Computed values

Crystal	Symmetry	System	Theory	Remark	Result	expt.
SrAgCuSi2	I-4m2	Zn incorporated on the Ag sublattice, 1 out of 5	r2SCAN	-	substitution energy -0.34 eV	-
Ti2PdSi2(1 0 0)	P4/mbm	film thickness 6.2 Å	r2SCAN+SOC	-	density of states within about 0.2 eV of the Fermi level 0.657 states/eV per atom	-
Mg2CdZn4O7	R3m	neutral Zn vacancy (site 1 of 4), 42-atom cell, from the pure elements	PET-OMat-S (machine-learned potential)	-	formation energy 5.48 eV	-
B1 scandium monosulphide	-	-	PET-OMat-S (machine-learned potential)	-	volume 17.8 Å³/atom	volume = 17.23 Å³/atom (diffraction)
Mg2SiO4	Fddd	(001) surface, 13.5 Å film	LDA	-	calculated band gap 3.40 eV	bulk Mg2SiO4 (forsterite, Pnma): band gap = 8.4 eV (single crystal)
Cs2KIrF6(1 1 0)	Fm-3m	film thickness 12.8 Å	HSE06	-	calculated band gap 3.53 eV	-
La4H3FCl8	Imm2	-	r2SCAN+D3(BJ)	doubtful	hole mass (harmonic mean over directions) 4.180 m_e	-
BaSrY2O5	Cm	-	r2SCAN	-	calculated band gap 3.68 eV	-
La3RhSe2	-	(001) film, about 9 Å thick (on the ordered crystal's own axes), with S for the outermost Se	HSE06	-	density of states within about 0.2 eV of the Fermi level 0.413 states/eV per atom	-
marrite (AgPbAsS3)	-	(0 0 1) face, film thickness 10.9 Å	HISS+SOC	-	electron affinity 3.94 eV	-
ordered Pd2ZnSn0.5Ge0.5	P4/mmm	neutral vacancy on the Pd sublattice, calculated in a cell of 32 atoms	r2SCAN	-	mean outward shift of the defect site's first shell of neighbours -0.036 Å; largest shift of a host atom 0.168 Å	-
Mg2Ir5B2Ge	P4/mbm	C incorporated on the B sublattice, 1 out of 8	HSE06	-	density of states within about 0.4 eV of the Fermi level 0.114 states/eV per atom	-
Rb2In2As2O	C2/m	(010) surface, 10.7 Å film	PBEsol	-	surface energy 0.53 J/m2	-
Cu3SbS4	Pmn21	Pd incorporated on the Sb sublattice, 1 out of 4	PBEsol+DMFT	-	largest lasting moment of a d shell in the paramagnet 0.147 μB; largest instantaneous moment of a d shell 0.975 μB	-
MgZn2Te3	I-4m2	neutral Te vacancy (next to 4 Zn), 30-atom cell	r2SCAN	-	mean outward shift of the defect site's first shell of neighbours -0.036 Å; largest shift of a host atom 1.199 Å	-
CsK2AsO4	I-42m	-	HSE06	-	calculated band gap 5.24 eV	-